DFT results

[PBEsol] AlAs, -2% (111) biaxial strain: static dielectric constant ε0 = 11.3 [measured: unstrained AlAs (zincblende, F-43m): static permittivity = 10.06]
[PBEsol] KNaCu2Se2 (P-3m1, No. 164) (remark: doubtful: the gap is so narrow that the bands may be crossed or inverted): calculated VBM–CBM gap = 0.12 eV
[HSE06] Ba2Mg2Sb2O (P63/mmc): calculated VBM–CBM gap = 1.41 eV
[HSE06] AlBP2 (P3m1, No. 156): calculated VBM–CBM gap = 1.25 eV
[PBEsol] ε-Bi2O3, -1.5% (100) biaxial strain (remark: without LO-TO splitting): highest optical phonon frequency at Γ = 588 1/cm
[r²SCAN] CdGeTeO6 (P312, No. 149): average electron effective mass = 0.29 m0
[r²SCAN] RbLaSSe (R3m, No. 160): heat of formation = -2.15 eV per atom
[LDA] CdZn3Te4 (Pmm2): calculated VBM–CBM gap = 1.11 eV
[r²SCAN] MgO (P6_3mc, No. 186): volume = 11.9 Å³ per atom [measured: MgO (Fm-3m): volume = 9.33 Å³/atom (diffraction)]
[PBEsol] W4Si3Ge5 (Imm2), at 15 GPa (remark: without LO-TO splitting): highest optical phonon frequency at Γ = 398 1/cm
[optB88-vdW] ZrTiGe2 (P2/m, No. 10): volume = 18.0 Å³ per atom
[r²SCAN] Ti3Si4C7 (R3m, No. 160), -2% (10-10) biaxial strain: volume = 11.2 Å³ per atom
[GAM] CsNO2 (C2): bulk modulus B = 15 GPa
[r²SCAN] Li2TlAsI6 (R-3): cell parameter a = 7.365 Å, unit-cell parameter c = 24.30 Å, density ρ = 4.603 g cm⁻³, ⟨dNN⟩ = 2.960 Å
[PBEsol] Ba2MgS2Br2 (I4/mmm, No. 139): average electron effective mass = 0.72 m0
[HSE06] Li2AlIrO4 (P2/m, No. 10): avg. NN distance at the Ir site (6 neighbors) = 2.060 Å
[PET-OMAD-S (machine-learned potential)] Ag2ScGaSSe3 (P1, No. 1) (remark: without LO-TO splitting): highest optical phonon frequency at Γ = 346 1/cm
[PBEsol] MgGeN2 (R3m, No. 160), -0.5% uniaxial strain parallel to [0001]: E_strained − E_unstrained = 0.276 meV atom⁻¹, σ (uniaxial, tension positive) = -1.405 GPa
[PBEsol] RbLiMgTe2 (I-4m2, No. 119) (remark: without LO-TO splitting): highest optical phonon frequency at Γ = 317 1/cm
[SG4] LaRhH6 (R-3m, No. 166): C13 = 39.32 GPa, C33 = 109.6 GPa, C44 = 46.28 GPa, νH = 0.221, isotropic aggregate VP = 4.842 km s⁻¹, transverse wave speed cT in a polycrystalline solid = 2.898 km s⁻¹
[LAK] NaSnGaF6 (P312, No. 149) (remark: doubtful: it includes the strain energy of another functional's geometry): heat of formation = -2.89 eV per atom
[r2SCANh] ZrTiS4Br4 (C2, No. 5): calculated VBM–CBM gap = 1.97 eV
[r²SCAN] NiAs-type TiS, uniaxial strain ∥ [1-100]: -3.6%, transverse dimensions constant (remark: without LO-TO splitting): highest optical phonon frequency at Γ = 364 1/cm
[r2SCAN+SOC] Mn2AuGe (P4/mmm, No. 123): D(E) averaged from about 0.2 eV below to about 0.2 eV above EF = 0.375 states/eV per atom, highest spin moment of any atom = 4.040 μ_B, largest orbital moment magnitude on any atom = 0.024 μ_B